formula & space group & case & experimental value & theory & remark & theoretical band-gap energy [eV] \\
\hline
Mg$_{4}$AuCu & I422 & - & - & TM & - & 0.0 \\
Mg3PtCu2 & P4/mmm & - & - & r²SCAN & - & 0.0 \\
Hg$_{8}$SeTe$_{7}$ & P3m1 & - & - & HSE & - & 0.0 \\
SrAg$_{2}$S$_{2}$ & P$\bar{3}$m1 & - & - & HSE & - & 1.9 \\
BaAgAuTe$_{2}$ & Cmme & - & - & HSE & - & 1.2 \\
RbGeO$_{6}$I & P312 & - & - & PBE0 & - & 5.5 \\
Ti$_{3}$Sb & Pm$\bar{3}$m & - & Ti3Sb (A15, Pm-3n): band gap 0 eV (a metal, no gap) & HISS & - & 0.0 \\
TlInCl$_{3}$ & R3 & - & - & evGW0@PBEsol & - & 3.5 \\
YNi$_{2}$Si$_{2}$ & I4/mmm & +1% (110) biaxial strain & - & LDA & - & 0.0 \\
KNa$_{5}$H$_{4}$F$_{2}$ & Cmmm & - & - & GGA-PBEsol & - & 3.8 \\
HfTiNb$_{8}$ & Cmmm & (010) biaxial strain, ε$_{∥}$ = +4.5%, ε$_{⊥}$ = 0 & - & HSE & - & 0.0 \\
Mg$_{3}$Cd$_{2}$HgTe$_{6}$ & P3m1 & - & - & LDA & - & 0.5 \\
chalcopyrite CuInS2 & I-42d & +1% biaxial strain in the (001) plane & unstrained CuInS2 (I-42d): band gap 1.53 eV (bulk) & GGA-PBEsol & - & 0.0 \\
Sc$_{4}$BiSb$_{3}$ & Cmmm & - & - & HSE & - & 0.0 \\
Na$_{2}$PbHgCl$_{6}$ & R3 & -1.5% [1$\bar{1}$00] uniaxial strain & - & GGA-PBEsol & - & 2.2 \\
cubic spinel ZnGa$_{2}$O$_{4}$ & - & - & - & HSE & - & 4.4 \\
Zr$_{2}$Co$_{2}$Cu & Immm & - & - & GGA-PBEsol & - & 0.0 \\
Sr$_{2}$ZrTiO$_{6}$ & Pm & - & - & GGA-PBEsol & - & 3.9 \\
YbHgSn & P63mc & -1% biaxial strain in the (0001) plane & - & optB86b-vdW & 4f levels left out & 0.0 \\
cubic NaTaO3 & Pm-3m & - & NaTaO3 (perovskite, Pnma): band gap 3.96 eV & revTPSS & - & 2.3 \\
HfFe$_{5}$ & F$\bar{4}$3m & uniaxial strain ∥ [110]: +3.6%, transverse dimensions constant & - & OFR2 & - & 0.0 \\
corundum-type Ir$_{2}$O$_{3}$ & - & - & - & GGA-PBEsol & - & 0.9 \\
defect stannite ZnIn2Se4 & I-42m & - & ZnIn2Se4 (I-42m): band gap 1.82 eV (film, 293 K, optical absorption) & N12 & - & 1.0 \\
PbSe$_{2}$ & Pa$\bar{3}$ & - & - & HSE & - & 0.9 \\